* ZnSr2N2 (space group I4/mmm, #139), (001) in-plane biaxial strain of +1.5%: vdW-DF-C09 theoretical min. direct gap 0.730 eV
* arsenopyrite (FeAsS): LDA theoretical min. direct gap 0.957 eV [expt.: band gap = 0.78 eV]
* alpha-GeTe, (0001) in-plane biaxial strain of -0.75%: LDA theoretical min. direct gap 0.798 eV
* rock-salt NaI: GW (G0W0 from PBE) theoretical min. direct gap 5.636 eV [expt.: band gap = 5.9 eV]
* AlGa2BN4 (space group P-42m, #111), (001) in-plane biaxial strain of +0.75%: r2SCAN+D4 theoretical min. direct gap 3.341 eV
* matlockite-type SrFCl: HSEsol theoretical min. direct gap 7.180 eV
* CuAu-ordered GaAlAs2 (space group P-4m2), -1.2% uniaxial strain along [001]: GW (G0W0 from PBE) theoretical min. direct gap 1.871 eV
* B1 NaF: B3LYP theoretical min. direct gap 8.689 eV [expt.: band gap = 11.5 eV]
* GaYN2 (space group P3m1, #156), (0001) in-plane biaxial strain of -2%: HSE06@PBE theoretical min. direct gap 2.528 eV
* ZB GaAs, -0.5% [110] uniaxial strain: PBE0@PBE theoretical min. direct gap 1.913 eV [expt.: unstrained GaAs (cubic, F-43m): band gap = 1.42 eV (direct)]
* alpha-CsCl (space group Pm-3m, #221), under an applied pressure of 6 GPa: LDA theoretical min. direct gap 4.605 eV [expt.: CsCl (Pm-3m) at ambient pressure: band gap = 8.3 eV]
* ordered Sc0.5Al0.5N (space group P3m1, #156), (0001) in-plane biaxial strain of +2.4%: LDA theoretical min. direct gap 2.865 eV
* ordered Mg0.5Zn0.5Se (space group R-3m, #166), strained +2.25% in shear between [11-20] and [0001]: PBEsol theoretical min. direct gap 0.585 eV
* ordered Mg0.5Zn0.5O (space group R-3m, #166): WC theoretical min. direct gap 2.921 eV [expt.: Mg0.5Zn0.5O (alloy, P63mc): band gap = 4.5 eV (film)]
* Li3As (space group Fm-3m): GW (G0W0 from PBE) theoretical min. direct gap 3.453 eV
* pyrite-type PtP2: RPBE theoretical min. direct gap 1.584 eV
* Ga3P2As (space group I-4m2): HSE06@PBE theoretical min. direct gap 2.167 eV
* O3-ScNaO2 (space group R-3m, #166): HSEsol theoretical min. direct gap 6.517 eV
* antifluorite Rb2Se (space group Fm-3m), +1.2% biaxial strain in the (001) plane: r2SCAN theoretical min. direct gap 2.450 eV
* 2H-Si0.5Ge0.5, -2.4% (0001) biaxial strain, out-of-plane dimension fixed: HSE06@PBE theoretical min. direct gap 1.491 eV
* c-BN, (110) in-plane biaxial strain of -3%: WC theoretical min. direct gap 8.554 eV [expt.: BN (hexagonal (layered), P63/mmc): smallest direct gap = 6.42 eV (film, 300 K, photocurrent excitation spectroscopy)]
* BaMg2Sb2 (space group P-3m1): PBE theoretical min. direct gap 1.550 eV
* NbNaN2 (space group R-3m, #166): PW91+SOC theoretical min. direct gap 1.287 eV
* cubic Li2S, under an applied pressure of 20 GPa: GW (G0W0 from PBE) theoretical min. direct gap 6.902 eV